Computed values

trigonal Te, biaxially strained by +2% in the (0001) plane / r2SCAN+D4 / volume per atom: 36 Å³ per atom [experiment: unstrained Te (P3121): volume 33.94 Å³/atom (diffraction)]
AgLaOSe (space group P3m1, trigonal) / SevenNet-l3i5+D3(BJ) (machine-learned potential) / volume per atom: 23 Å³ per atom
ordered Zr0.25Ti0.75N (space group Cmmm, orthorhombic), biaxially strained by +0.8% in the (001) plane / GFN1-xTB (tight binding) / volume per atom: 9 Å³ per atom
β-MgCl2 (space group P-3m1), +1% biaxial strain in the (0001) plane / PBEsol+D3(BJ) / volume per atom: 21 Å³ per atom [experiment: unstrained MgCl2 (P-3m1): volume 22.68 Å³/atom (diffraction)]